Calculated properties

HSE06 predicts that Pb<sub>5</sub>HgTe<sub>6</sub> (#12) (remark: doubtful: the gap is so narrow that the bands may be crossed or inverted) has a computed smallest direct gap of 1.020 eV.

PBEsol gives the (100) facet of Zn<sub>2</sub>Ge<sub>3</sub>O<sub>8</sub> (#12) (film thickness 9.6 Å) a computed smallest direct gap of 2.619 eV.

HSE06 predicts that the (110) surface of Ra2CaWO6 (Fm-3m) (12.0 Å film) has a computed smallest direct gap of 3.772 eV.

HSE06 predicts that the (110) facet of calcium pyrovanadate (#12) (film thickness 16.7 Å) has a computed smallest direct gap of 4.902 eV. Experiment gives bulk Ca2V2O7 (P-1) a band gap of 2.67 eV (powder, UV-visible absorption edge).

HSE06 gives the (001) facet of arsenopyrite-type FeAsSe (film thickness 10.8 Å) a computed smallest direct gap of 1.234 eV. In the lab, bulk FeAsSe (arsenopyrite type, P21/c) shows a band gap of 0.6 eV (ceramic, thermal gap, from resistivity at 600-900 K, resistivity vs temperature).

HSE06 predicts that a sheet of WMoSSe3 (P21/m) (2 layers) has a computed smallest direct gap of 2.008 eV.

PBEsol+U gives dicopper tin trisulfide (#36) a computed smallest direct gap of 0.149 eV.

optB88-vdW gives the (110) surface of Mg2Si3O8 (C2/m) (4.7 Å film) a computed smallest direct gap of 4.376 eV.

HSE06 gives the (100) facet of Zn<sub>4</sub>O<sub>3</sub>S (#121) (film thickness 9.6 Å) a computed smallest direct gap of 1.189 eV.

r2SCAN+SOC predicts that Cs<sub>2</sub>PbF<sub>6</sub> (#164) has a computed smallest direct gap of 4.577 eV.

HSE06 predicts that the (010) facet of BaAuSbSe<sub>3</sub> (#11) (film thickness 4.1 Å) has a computed smallest direct gap of 1.022 eV.

HSE06 gives the (110) surface of CdF2 (P42/mnm) (7.2 Å film) a computed smallest direct gap of 4.750 eV. Experiment gives bulk CdF2 (Fm-3m) a smallest direct gap of 8.4 eV.